First-principles data

galena (PbS) in Fm-3m / PET-MAD-S 1.6 (machine-learned potential) / volume 27 Å³/atom; vs experimental value: volume 26.06 Å³/atom (250 K, diffraction)
rutile-type RhO$_2$, uniaxially strained by +2.25% along [110] / LDA / volume 10 Å³/atom
WSSe in P-6m2, -1% biaxial strain in the (0001) plane / rev-vdW-DF2 / calculated band gap 0.9 eV; vs experimental value: WSSe (P3m1): optical gap 1.9 eV (film, 1 layer, 0 K, photoluminescence)
monoclinic Al$_2$ScInN$_4$ in P2/m, No. 10, +2.4% [001] uniaxial strain, lateral dimensions fixed / GW (G0W0 from PBEsol) / calculated smallest direct gap 3.011 eV
orthorhombic ZrMo$_2$N$_3$ in Immm, No. 71 / WC / formation energy -1.1 eV/atom
Si8C7Ge in P3m1 / rev-vdW-DF2 / formation energy -0.1 eV/atom
rhombohedral BaTiO3 in R3m, +2% uniaxial strain along [0001], other dimensions held / GW (G0W0 from LDA) / calculated band gap 4.5 eV; vs experimental value: BaTiO3 (P4mm): band gap 3.3 eV (n-type)
tetragonal ScSr$_2$VO$_6$ in P4/mmm, No. 123, 4 GPa / CHGNet 0.3.0 (machine-learned potential) / volume 12 Å³/atom
orthorhombic Cs$_4$SnTeS$_3$ in Imm2, No. 44, Cm site ordering, fraction of unlike pairs = 33% / LDA (remark: doubtful: it includes the strain energy of another functional's geometry) / energy relative to the R3m order -4.517 meV/atom
rhombohedral Mg$_2$SnGeO$_6$ in R3, No. 146 / LAK (remark: doubtful: it includes the strain energy of another functional's geometry) / formation energy -2.4 eV/atom
monoclinic ordered Sn$_{0.75}$Ge$_{0.25}$Se in Cm, No. 8 / LDA / lowest optical phonon at the zone centre (negative if imaginary) 18.29 cm⁻¹
trigonal CdSiNSb in P3m1, No. 156, uniaxially strained by +1.5% along [1$\bar{1}$00] / PBE (remark: without LO-TO splitting) / highest zone-center phonon frequency 835 cm-1
Cd2Ta2O7 in Fd-3m / LDA (remark: doubtful: it includes the strain energy of another functional's geometry) / formation energy -2.5 eV/atom
tetragonal Pb$_2$ZrTiO$_6$ in I4mm, No. 107 / PBEsol / calculated smallest direct gap 2.609 eV
tetragonal CaMgZr$_2$P$_4$ in P4/mmm, No. 123 / PBE / density 3.901 g/cm³ / mean distance to the nearest neighbour 2.692 Å / lattice constant a 5.414 Å / lattice constant c 5.385 Å / mean distance from the Zr site to its 6 nearest neighbours 2.702 Å
orthorhombic Sn$_2$ZrTiO$_6$ in Pmm2, No. 25 / HSE06 / calculated band gap 2.3 eV